{"formula": "orthorhombic CsAgCl2", "xc": "rev-vdW-DF2", "volume [Å³ per atom]": 29.4, "experimental value": "volume = 29.84 Å³/atom (diffraction)"}
{"formula": "GdAl2Si2", "sg": "P-3m1", "xc": "r2SCAN meta-GGA", "theoretical band gap [eV]": 0.00}
{"formula": "BaCrSiS4", "sg": "I-4", "xc": "r2SCAN+rVV10", "energy of formation [eV per atom]": -1.34}
{"formula": "RbCeTe2", "sg": "R-3m, No. 166", "xc": "GGA-PBE", "net moment [μB per atom]": 0.25}